Calculated properties

Compound; Symmetry; System; Theory; Remark; Result; experimental value
Y2Pt6B; Fm-3m; -; HSE06; -; density of states within about 0.2 eV of the Fermi energy 0.605 states/eV per atom; -
Co2Ni2GeSi; P4mm; -; PBEsol; -; magnetization M 0.13 μB per atom; -
Cs₂BaPb₂Te₄; C2/m; -; HSE06; -; "D_calc 5.423 g/cm^3; mean NN distance 3.238 angstrom; a 20.10 angstrom; lattice parameter b 4.680 angstrom; unit cell dimension c 9.739 angstrom; cell angle beta (conventional cell) 117.4 °"; -
Cu₂HgSiS₃Se; Cm; -; MACE-MPA-0 (machine-learned potential); -; ΔE_f -0.37 eV/atom; -
RuCuAl₂; Imm2; -; MACE-MPA-0 (machine-learned potential); without LO-TO splitting; top zone-centre optical mode 317 cm^-1; -
KTiTe₂; R3m; -; r²SCAN; -; magnetization M 0.25 μB per atom; -
ZrPt₂S₂Se₄; P-3m1; -; rev-vdW-DF2; -; ΔE_f -0.81 eV/atom; -
CdZnSSe; R3m; -; r²SCAN; -; calculated bandgap energy 1.27 eV; Cd0.5Zn0.5S0.5Se0.5 (wurtzite, P63mc): band gap = 2.43 eV (film, 300 K, optical transmission)
IrCo₅Ag₂; Amm2; +0.5% uniaxial strain parallel to [001]; PBEsol; -; average volume per atom 12.7 Å³ per atom; -
NaCuHgSiS₄; I-4; using the CuAgHgSiS₄ cell parameters; HSE06; -; calculated bandgap energy 1.89 eV; -
ZrTaMo₂S₈; Pmm2; -; HSE06; -; density of states within about 0.4 eV of the Fermi energy 0.270 states/eV per atom; -
Sn₄HgSe₂Te₃; R3m; -; PBEsol; -; average volume per atom 28.3 Å³ per atom; -